Simulation summary

Formula; Symmetry; Functional; Remark; Result; measured
tetrahedrite Cu₁₂Sb₄S₁₃; -; r2SCAN-L; -; lattice constant a 10.349 Å; a = 10.34 Å (tetrahedrite)
MnAl2O4 spinel; Fd-3m; revTPSS; -; lattice constant a 8.223 Å; a = 8.225 Å (spinel, 6% Mn on B site, X-ray diffraction)
demicheleite-(Br) (BiSBr); Pnma; hybrid DFT (HSE06); -; "lattice constant a 8.234 Å; lattice constant b 4.054 Å; lattice constant c 10.986 Å"; a = 8.02, b = 4.01, c = 9.7 Å (diffraction, on the paper's own axes)
rhombohedral Sb₂Te₃; R3̄m; RPBE; it relaxed far from the starting structure; "lattice constant a 4.369 Å; lattice constant c 39.005 Å"; a = 4.25 Å
Ga2SnGeS6; Fdd2; DFT (PBEsol); -; "lattice constant a 7.180 Å; lattice constant b 44.633 Å; lattice constant c 11.723 Å"; a = 7.229, b = 45.366, c = 11.607 Å (298 K, diffraction, on the paper's own axes)
C54 TiSi₂; -; vdW-DF3-opt2; -; "lattice constant a 4.796 Å; lattice constant b 8.240 Å; lattice constant c 8.537 Å"; a = 4.8, b = 8.27, c = 8.55 Å (quoted from Rosenkranz and Frommeyer, on the paper's own axes)
calcite-type GaBO₃; -; optB86b-vdW; -; "lattice constant a 4.610 Å; lattice constant c 14.254 Å"; a = 4.571, c = 14.192 Å (single crystal, 293 K, single-crystal X-ray diffraction)
double perovskite TiMgLa₂O₆; -; rVV10; -; "lattice constant a 5.610 Å; lattice constant b 5.653 Å; lattice constant c 9.716 Å; cell angle β 125.19 degrees"; a = 5.564 Å (powder XRD, on the paper's own axes)
AlB2-type YB₂; -; revPBE+D3; -; "lattice constant a 3.253 Å; lattice constant c 3.825 Å"; a = 3.29, c = 3.835 Å (AlB2 type)
perovskite SnCaO₃; -; optB86b-vdW; -; "lattice constant a 5.714 Å; lattice constant b 7.920 Å; lattice constant c 5.526 Å"; a = 3.93 Å (perovskite, cubic or pseudocubic cell, on the paper's own axes)
cubic Pt₂Tm; Fd3̄m; optB88-vdW; -; lattice constant a 7.640 Å; a = 7.556 Å (MgCu2 type (C15))
TlGaTe2; I4/mcm; rev-vdW-DF2; -; "lattice constant a 8.469 Å; lattice constant c 6.889 Å"; a = 8.43, c = 6.858 Å (TlSe type, 298 K, X-ray powder diffraction)
tetragonal BiOBr; P4/nmm; DFT (r2SCAN); -; "lattice constant a 3.927 Å; lattice constant c 8.532 Å"; a = 3.93 Å (tP6)
Heusler Ru2HfSn; Fm-3m; RPBE; -; lattice constant a 6.487 Å; -
bcc Fe; Im-3m; revTPSS; -; lattice constant a 2.790 Å; a = 2.87 Å (approximate)
Nb₂CAs MAX phase; -; optB86b-vdW; -; "lattice constant a 3.325 Å; lattice constant c 11.928 Å"; a = 3.322, c = 11.911 Å (293 K, powder XRD)
α-Co₂Si; -; HSE06+D3; -; "lattice constant a 4.772 Å; lattice constant b 3.748 Å; lattice constant c 6.976 Å"; a = 4.906, b = 3.729, c = 7.09 Å (powder, Guinier X-ray diffraction, on the paper's own axes)
monoclinic Pb₂VO₈Se₂Cl; P2₁; vdW-DF3-opt2; -; "lattice constant a 8.324 Å; lattice constant b 5.307 Å; lattice constant c 10.647 Å; cell angle β 111.43 degrees"; a = 8.333, b = 5.317, c = 10.71 Å (single crystal, 293 K, single-crystal X-ray diffraction, on the paper's own axes)
cubic OsSe₂; Pa3̄; r2SCAN-L; -; lattice constant a 6.015 Å; a = 5.93 Å (C2 (pyrite type))
γ-CuTi-type AgZr; -; revTPSS; -; "lattice constant a 3.453 Å; lattice constant c 6.556 Å"; a = 3.47 Å (TiCu type (B11))
filled skutterudite Ru₄CeP₁₂; -; hybrid DFT (HSE06); -; lattice constant a 8.020 Å; a = 8.038 Å (filled skutterudite)
NaTl-type InLi; -; HSE06+D3; -; lattice constant a 6.636 Å; a = 6.793 Å (NaTl type, 300 K)
cubic TaC; -; AM05; -; lattice constant a 4.433 Å; a = 4.455 Å (B1 (NaCl), MC_x)
EuTiO3; Pm-3m; BEEF-vdW; -; lattice constant a 3.943 Å; a = 3.897 Å (perovskite, cubic or pseudocubic cell)